Computed values

Calculations on gamma-H2CdO2 (+2% axial strain in the [100] direction) with HSE06@PBE yield a calculated VBM–CBM gap of 3.2 eV. Experimentally, H2CdO2 (P-3m1) has a band gap of 4.45 eV (nanostructure, 40 nm, optical absorption). With PBEsol, we obtain for SnGeSi2O8 (#44) a distance from O to its farthest first-shell neighbor of 2.011 Å. With PBE+U, we obtain for Ag3VO3 (I-43m) an atomic volume of 21 Å3/atom. Calculations on Ti2N2O (Cc) with PBE yield a hole effective mass (harmonic mean over directions) of 1.195 m₀.